Simulation summary

Calculations on tetragonal TlAuI₂ (I4̄2m) with r2SCAN+rVV10 yield a calculated bandgap of 1.7 eV.
Calculations on triclinic Na₂BaBi₂O₅ (P1) with HSE06 hybrid DFT yield a calculated smallest direct band-gap energy E_g,dir of 3.55 eV.
Calculations on monoclinic Li₇Fe₇Mo₂O₁₆ (C2/m) with r2SCAN+U yield a volume per atom of 10 Å³/atom.
Calculations on Mg3Ni2F12 (Cmmm) with r2SCAN+U yield a maximum atomic magnetic moment μ_max of 0.92 Bohr magnetons, a saturation magnetization of 0.00 T and an energy gain of the FM state over the most stable alternative spin configuration of -1 meV per magnetic atom.
Calculations on tetragonal CaCoN (P4/nmm) with r2SCAN meta-GGA yield a density of 4.31 g cm⁻³, an E_compound − E_competing phases of 273 meV per atom, an E_coh of 4.30 eV per atom and a DOS at E_F of 0.28 per eV per atom.
Calculations on orthorhombic K₉V₂P₄F₅ (Fmm2) with r2SCAN meta-GGA yield a calculated bandgap of 0.0 eV.
With r2SCAN meta-GGA, we obtain for cubic FeCoRhZn (F4̄3m) a bulk modulus K of 194 GPa.
With HSE06 hybrid DFT, we obtain for SrO2 (I4/mmm) a calculated smallest direct band-gap energy E_g,dir of 4.60 eV, a density of 4.74 g cm⁻³ and an E_compound − E_competing phases of 27 meV per atom. When it is measured, the density is 4.78 g/cm³ (tetragonal, 298 K).
With r2SCAN meta-GGA, we obtain for monoclinic RbPdAuCl₄ (C2/c) a formation enthalpy of -1.0 eV per atom.
Calculations on MnCo2 (P-3m1) with DFT-LDA yield a R(58.4 nm) from TDDFT of 12.5 %, a R(30.4 nm) from TDDFT of 0.92 %, a TD-DFT optical penetration depth δ_p at λ = 58.4 nm of 7.1 nm and a TD-DFT optical penetration depth δ_p at λ = 30.4 nm of 18.6 nm.
Calculations on hexagonal V₂IrC (P6₃/mmc) with r2SCAN meta-GGA yield a formation enthalpy of -0.6 eV per atom.
Calculations on orthorhombic HfH₃(BH₄) (Pccm) with DFT (PBE) yield a formation enthalpy of -0.1 eV per atom.
With r2SCAN+rVV10, we obtain for rhombohedral InCrSe₃ (R3m) (remark: the magnetic order is undecided) a maximum atomic magnetic moment μ_max of 3.03 Bohr magnetons, a saturation magnetization of 0.31 T, a magnitude of the spin polarisation P at the Fermi energy of 100 % and an energy gain of the FM state over the most stable alternative spin configuration of 0.3 meV per magnetic atom.
With PBEsol, harmonic, we obtain for LiNdSe2 (R-3m) (element: Li) a lowest Γ-point optical phonon frequency (PBEsol, negative if imaginary) of 114 cm^-1, an ω_max(Γ) (PBEsol, no NAC) of 244 cm^-1, a PBEsol-calculated frequency of the lowest-lying cell-doubling phonon (negative for an unstable mode) of 32 cm^-1, a GGA-PBEsol frequency of the leading phonon instability (negative, 0 if absent) of 0 cm^-1, a highest phonon frequency calculated with PBEsol of 296 cm^-1 and a mean vibrational frequency calculated with the PBEsol functional of 136 cm^-1.
Calculations on hexagonal EuCdPb (P6₃mc) with r2SCAN meta-GGA yield a magnetization M of 2.3 μB per atom.
Calculations on trigonal NaNiInF₆ (P321) with r2SCAN+U (remark: the magnetic order is undecided) yield a maximum atomic magnetic moment μ_max of 1.76 Bohr magnetons, a saturation magnetization of 0.07 T and an energy gain of the FM state over the most stable alternative spin configuration of 0.0 meV per magnetic atom.
Calculations on orthorhombic Sc₂NiH₉ (Immm) with r2SCAN meta-GGA yield a maximum atomic magnetic moment μ_max of 0.65 Bohr magnetons, a saturation magnetization of 0.00 T, a magnitude of the spin polarisation P at the Fermi energy of 0.0 % and an energy gain of the FM state over the most stable alternative spin configuration of -27 meV per magnetic atom.
Calculations on orthorhombic Na₄LiF₅ (Imm2) with r2SCAN meta-GGA yield a volume per atom of 11 Å³/atom.
Calculations on tetragonal Y₂OsTl (P4/mmm) with r2SCAN meta-GGA yield a density of 10.10 g cm⁻³, an E_compound − E_competing phases of 77 meV per atom, an E_coh of 4.98 eV per atom and a DOS at E_F of 0.41 per eV per atom.
With r2SCAN meta-GGA, we obtain for ZrTa2B6 (P63/mmc) a magnetization M of 0.0 μB per atom.
Calculations on Rh2SbTe2 (C2/m) with the learned potential PET-MAD, at its own relaxed structure and not DFT's yield a V_atom (MLIP) of 22.40 Å³/atom, an E_f (MLIP) of -0.498 eV per atom and an energy above competing phases from a machine-learned potential of 4 meV per atom.
Calculations on cubic Li₂La (Fd3̄m) with r2SCAN meta-GGA yield a volume per atom of 27 Å³/atom.
Calculations on β-potassium borohydride with r2SCAN meta-GGA yield a volume per atom of 12 Å³/atom. Measurements on KBH4 (P42/nmc) find a volume of 12.01 Å³/atom (diffraction).
Calculations on orthorhombic CuHgSi₂O₆ (Imma) with r2SCAN meta-GGA (remark: the magnetic order is undecided) yield a maximum atomic magnetic moment μ_max of 0.71 Bohr magnetons, a saturation magnetization of 0.04 T and an energy gain of the FM state over the most stable alternative spin configuration of 0.0 meV per magnetic atom.